Within HSE06 hybrid DFT, LaCuSi in I-4m2 is found to have a density of states within about 0.2 eV of the Fermi level of 0.496 states/eV per atom. CaSnCl4 in C2/m was studied in r2SCAN+rVV10 (remark: doubtful), where its hole mass (harmonic mean over directions) equals 1.110 m_e. Within GGA-PBEsol, LaLuCu2O2Te2 in P4mm is found to have an energy of formation of -1.83 eV/atom. Gd2AsO2 in I4/mmm was studied in HSE06 hybrid DFT, where its density of states within about 0.2 eV of the Fermi level equals 0.142 states/eV per atom, its spin polarisation near the Fermi level equals -3.84 %, its shear modulus (Hill average) equals 28.07 GPa, its Young's modulus (Hill average) equals 75.17 GPa, its elastic constant C11 equals 135.8 GPa and its elastic constant C12 equals 80.73 GPa. Within r2SCAN meta-GGA, CsK2AsO4 in I-42m (at 10 GPa) (remark: without LO-TO splitting) is found to have a top optical phonon of 842 cm-1. Within rev-vdW-DF2, ordered Cs0.75K0.25H in Pm-3m is found to have an energy of formation of 0.02 eV/atom. Within GGA-PBEsol, TaPtGa in F-43m is found to have a Poisson's ratio (Hill average) of 0.329, a longitudinal speed of sound in a polycrystal of 4.635 km/s, a transverse speed of sound in a polycrystal of 2.342 km/s and an elastic Debye temperature of 298.8 K. Within DFT-LDA, SnGe4Pb7 in P3m1 is found to have an energy of formation of 0.21 eV/atom. Ca5MgSe6 in Cm was studied in MACE-MPA-0 (machine-learned potential), where its transverse speed of sound in a polycrystal equals 1.435 km/s and its elastic Debye temperature equals 148.8 K. Within r2SCAN+D3(BJ), titanium orthosilicate in I4_1/a is found to have a static permittivity of 20.8. In experiments on Ti0.5Si0.5O2 (alloy), the static permittivity is 23 (sol-gel film calcined at 600 C, 0.5 kHz to 13 MHz, approximate). Within mBEEF, ZnHgSn2As4 in I-4 is found to have a computed band gap of 0.00 eV. Cu2InGaTe4 in I-42m was studied in HSE06 hybrid DFT, where its computed band gap equals 0.82 eV. Experiment gives Cu2InGaTe4 (alloy, I-42d) a band gap of 1.27 eV (film, optical absorption). Within MACE-MPA-0 (machine-learned potential), InBiO2 in C2/m is found to have a highest zone-centre vibration of the computed cell of 505.4 cm⁻¹. Ti4ZrN4 in I4/m was studied in HSE06 hybrid DFT, where its density of states within about 0.2 eV of the Fermi level equals 0.376 states/eV per atom. Within TPSS, AgGeSb in P2_13 (remark: doubtful: it includes the strain energy of another functional's geometry) is found to have an energy of formation of 0.25 eV/atom. Within PET-OMat-S (machine-learned potential), LuCuNO in P4/mmm is found to have a volume of 11.8 Å³/atom.